compound & space group & system & functional & remark & result & lab value \\
\hline
LaBiPb2 & P4/mmm & - & DFT-LDA & doubtful: the cell and its end members may not have kept one structure & excess enthalpy over a mechanical mixture of Pm-3m LaPb$_3$ and Pm-3m LaBi$_3$ 10.67 meV atom⁻¹ & - \\
Ge$_2$SSe & P2$_1$/m, monoclinic & 2D slab, 2 layers & rev-vdW-DF2 & - & electron affinity χ 3.75 eV & - \\
TiSiC$_2$ & P3m1, trigonal & N$_\text{C}$ (site 3 of 6), 16.7% N & HSE06 hybrid DFT & doubtful: the moment doesn't fit the electron count, so bands are partly filled on this k-mesh & calculated width of the largest electronic gap close to E$_F$ 1.210 eV; calculated HOMO-LUMO energy gap ΔE$_{HL}$ 0.000 eV; total spin magnetic moment of the cell 0.520 μB; maximum local spin moment 0.107 μB & - \\
Ge4Si & C2/m & (100) surface, 5.8 Å film, hydrogen-capped & DFT (PBE) & - & calculated smallest direct gap 1.681 eV & Si0.2Ge0.8 (hexagonal (lonsdaleite, 2H) random alloy, P63/mmc): band gap 0.57 eV (nanostructure, 4 K, photoluminescence) \\
perovskite barium hafnium sulfide & - & - & DFT (PBEsol) & - & harmonic mean of the directional hole effective masses 0.335 m0 & - \\
Si5C3Ge2 & C2 & - & PET-MAD-S 1.6 (machine-learned potential) & without LO-TO splitting & maximum zone-center phonon frequency (no LO-TO splitting) 713 cm-1 & - \\
iron palladium & P6$_3$/mmc, hexagonal & (10-10)-oriented surface, 6.9 Å film & DFT (PBEsol) & - & electronic DOS in a window of about ±0.2 eV centered on the Fermi energy 0.845 states/eV per atom; spin polarisation in the vicinity of the Fermi level -64.17 %; maximum local spin moment 2.968 μB & - \\
In$_3$NPSb & P3m1, trigonal & neutral V$_\text{P}$, 24-atom cell, from the pure elements & PET-OMat-S (machine-learned potential) & - & defect formation enthalpy ΔH$_f$ 1.50 eV & - \\